formula; space group; system; measured; method; remark; result
Cu4ZnCdAl2Te8; Amm2; biaxially strained by -0.5% in the (001) plane; -; DFT-PBEsol; -; volume 27.1 Å³/atom
MgZnO2; Cm; -; -; DFT (LDA); -; energy relative to the Pm order 0.427 meV/atom
Ta5Mo3N8; Amm2; -; -; DFT-PBEsol; -; formation energy -0.92 eV/atom
LaYMgAl; P4mm; -; -; SCAN; doubtful: it includes the strain energy of another functional's geometry; formation energy -0.29 eV/atom
DyHO2; P21/m; using the SmHO2 cell parameters; -; DFT-PBEsol; -; "mean distance to the nearest neighbour 1.634 Å; mean distance from the Dy site to its 7 nearest neighbours 2.372 Å"
Ta2O5; C2/m; -2.25% biaxial strain in the (010) plane; unstrained Ta2O5 (Amm2): band gap = 4.0 eV (powder, diffuse reflectance); DD-RSH-CAM; -; computed smallest direct gap 6.363 eV
ScTiTaO6; P-31c; -; -; DFT-r2SCAN; -; computed smallest direct gap 3.574 eV
MgCdSe2; P-3m1; -; -; MACE-MPA-0 (machine-learned potential); -; "shear modulus (Hill average) 19.23 GPa; Young's modulus (Hill average) 52.31 GPa; elastic constant C11 89.96 GPa; elastic constant C12 50.88 GPa; elastic constant C13 38.60 GPa; elastic constant C33 127.4 GPa"
Ca2Ni6SnC; R-3m; biaxially strained by +1.2% in the (0001) plane; -; DFT-r2SCAN; -; volume 15.2 Å³/atom
HfTaW2Ge2; P4mm; -; -; DFT-r2SCAN; doubtful: the cell is unstable against strain in DFT; "elastic constant C11 206.2 GPa; elastic constant C12 280.7 GPa; elastic constant C13 130.8 GPa; elastic constant C33 391.0 GPa; elastic constant C44 71.12 GPa"
CSe2; P42/mnm; -; -; r²SCAN+rVV10; doubtful; hole mass (harmonic mean over directions) 1.026 m_e
TaNbPdS6; Cm; -; -; optB86b-vdW; -; density of states within about 0.2 eV of the Fermi level 0.161 states/eV per atom
KBaP; F-43m; -; -; DFT-PBEsol; doubtful; static dielectric constant 10.7
HfMo3C2N2; C2/m; -; -; DFT-PBEsol; -; formation energy -0.52 eV/atom
D022 VAl3; -; +3.6% shear deformation between [100] and [001]; -; HSEsol; -; computed band gap 0.00 eV
Mo2N; I41/amd; -; -; rMGGAC; -; density of states within about 0.2 eV of the Fermi level 0.663 states/eV per atom
In4Hf2GeO12; P1; -; -; PET-MAD-S 1.6 (machine-learned potential); -; "shear modulus (Hill average) 73.26 GPa; Young's modulus (Hill average) 194.8 GPa; Poisson's ratio (Hill average) 0.329; longitudinal speed of sound in a polycrystal 6.024 km/s; transverse speed of sound in a polycrystal 3.039 km/s; elastic Debye temperature 444.2 K"
Ga3BPAs2Sb; P1; -; -; PET-OMAD-S (machine-learned potential); -; elastic Debye temperature 360.7 K
Se; Cmme; under 6 GPa; Se (P21/c) at ambient pressure: volume = 29.81 Å³/atom (299 K, diffraction); r²SCAN+D3(BJ); -; volume 21.6 Å³/atom
CaAg2Se2; P-3m1; -; -; r²SCAN+D3(BJ); doubtful: it includes the strain energy of another functional's geometry; formation energy -0.99 eV/atom
V2NbB4; Immm; using the Zr2NbB4 cell parameters; -; DFT-PBEsol; -; "mean distance to the nearest neighbour 2.101 Å; mean distance from the V site to its 6 nearest neighbours 2.415 Å"
Rb2TeO2F4; I4/m; -; -; DD-r²SCANH; -; computed smallest direct gap 8.487 eV
CsSnSb; P63mc; -; -; DFT-PBEsol; -; bulk modulus 23 GPa
perovskite LaNiO3; R-3c; -; -; LAK; doubtful: it includes the strain energy of another functional's geometry; formation energy -2.57 eV/atom
P4N6O; Pnnm; -; -; DFT-r2SCAN; doubtful; hole mass (harmonic mean over directions) 2.279 m_e
AgInPb5; P4/mmm; -; -; PET-MAD-S 1.6 (machine-learned potential); -; volume 30.3 Å³/atom
Sr2CoWO6; I4/m; -; Sr2CoWO6 (P21/c): volume = 12.39 Å³/atom (diffraction); DFT-r2SCAN; -; volume 12.4 Å³/atom
Pb5SSe3Te; I4mm; -; -; DFT-r2SCAN; -; formation energy -0.62 eV/atom
wadsleyite (Mg2SiO4); -; biaxially strained by +2.4% in the (001) plane; -; DFT-PBEsol; doubtful; hole mass (harmonic mean over directions) 2.208 m_e
Ag6Cu; R-3; -; -; DFT-PBEsol; -; lowest optical phonon at the zone centre (negative if imaginary) 92.53 cm⁻¹
CdZn3O4; R-3m; biaxially strained by +2% in the (0001) plane; CdZn3O4 (alloy, P63mc): band gap = 2.46 eV (film, near-band-edge luminescence); LDA (VWN); -; computed smallest direct gap 0.300 eV
TaCu; Pm-3m; -; -; DFT-r2SCAN; doubtful; mean Fermi velocity 3.352 10⁵ m/s